Simulation summary

Within LDA, Nb is found to have an electronic DOS in a window of about ±0.4 eV centered on the Fermi energy of 1.313 states/eV per atom. Within PW91+SOC, a (101) film of Hf2Si (about 10 Å thick, with Ge for the outermost Si) is found to have a computed band gap of 0.00 eV. A neutral Ba vacancy in Ba2TiSnO6 in Fm-3m (30-atom cell, from the pure elements) was studied in PBE (remark: doubtful: it includes the strain energy of another functional's geometry), where its formation enthalpy equals 8.27 eV. Within r²SCAN, triclinic Ge2Si3 in P-1, triclinic is found to have a length of lattice vector a of 3.908 Å, a cell parameter along the b axis of 5.523 Å and a lattice parameter c of 10.34 Å. Within PBEsol, hexagonal Li2Ba2CS(11-20) surface in P-6m2, hexagonal (8.3 Å thick film) is found to have an IP of 2.31 eV. Within revPBE, a bismuth atom occupying a germanium lattice site (next to 2 Ge, 2 Ni and 4 Pd) in monoclinic NiPdGeSi in Pm, monoclinic (1/8 substitution) is found to have an electronic DOS in a window of about ±0.4 eV centered on the Fermi energy of 0.315 states/eV per atom. Within r²SCAN, C substituting for H in fluorite-type NbH2 in Fm-3m (1 in 16) is found to have an electronic DOS in a window of about ±0.4 eV centered on the Fermi energy of 0.400 states/eV per atom. KFeSe2 in C2/c was studied in PBE (remark: not the ground state), where its electronic DOS in a window of about ±0.2 eV centered on the Fermi energy equals 0.437 states/eV per atom, its degree of spin polarisation around EF equals 51.33 % and its maximum spin magnetic moment on a single atom equals 2.460 Bohr magnetons. Experiment gives it an ordered moment of 3 μB (powder, for Fe, neutron diffraction). monoclinic BiSbSeTe2 in P2/m, monoclinic was studied in PBE+D3 (remark: doubtful: it includes the strain energy of another functional's geometry), where its E_f equals -0.24 eV atom⁻¹. monoclinic RbCs4F5(010) surface in C2/m, monoclinic (6.4 Å thick film) was studied in HSE06@PBE, where its computed Eg (direct) equals 5.769 eV. Within PET-MAD-S 1.6 (machine-learned potential), an atomically thin sheet of ZrHfSe6 is found to have an E_f of -1.19 eV atom⁻¹. A neutral S vacancy (next to 2 Hf and 1 Ti) in HfTiS2Se2 in Pm (24-atom cell) was studied in r2SCAN+D3(BJ), where its mean radial shift ⟨Δr⟩ of the defect's first neighbours (negative if inward) equals 0.344 Å and its maximum host-atom displacement Δr_max equals 0.366 Å. Ga6N5P in P3m1 was studied in r²SCAN, where its electronic DOS in a window of about ±0.4 eV centered on the Fermi energy equals 0.036 states/eV per atom. triclinic Zr4Ca4S11O in P1, triclinic was studied in SevenNet-l3i5 (machine-learned potential), where its volume per atom equals 21.8 Å3/atom. Within PBE, a neutral ruthenium-on-tantalum antisite defect in tetragonal RuTaN in P4/nmm, tetragonal (24 atoms per supercell, pure elements as reference) is found to have a formation enthalpy of 3.43 eV. The (100) surface of LaCuAl3 in I4mm (8.6 Å film) was studied in PBE, where its electronic DOS in a window of about ±0.2 eV centered on the Fermi energy equals 0.631 states/eV per atom. An atomically thin sheet of monoclinic ZrHfSSe3 in Pm, monoclinic (2L) was studied in LDA (remark: doubtful), where its IP equals 5.83 eV. Within LDA, the (010) surface of Ge2SeTe in Cm (6.1 Å film) is found to have an IP of 5.31 eV. The (10-10) surface of AlInO3 in P63/mmc (8.5 Å film) was studied in rev-vdW-DF2, where its conduction band minimum below the vacuum level equals 4.54 eV. An atomically thin sheet of tetragonal WS3 in P4/ncc, tetragonal (1-layer) was studied in SCAN, where its IP equals 6.04 eV. The (010) surface of HfZrSi2 in Pmc21 (15.7 Å film) was studied in PBE (remark: doubtful: it includes the strain energy of another functional's geometry), where its surface energy σ equals 2.30 J/m². Within PET-OMat-S (machine-learned potential), monoclinic In5P3As2 in Cm, monoclinic is found to have a compression modulus of 54 GPa. alpha-BeBr2 was studied in HSE06@PBE, where its computed largest gap near EF equals 6.519 eV and its computed energy separation between the highest filled and lowest empty states equals 6.519 eV. Within PET-MAD-S 1.6 (machine-learned potential), monoclinic Ge3Sn4Si in Cm, monoclinic is found to have an E_f of 0.18 eV atom⁻¹.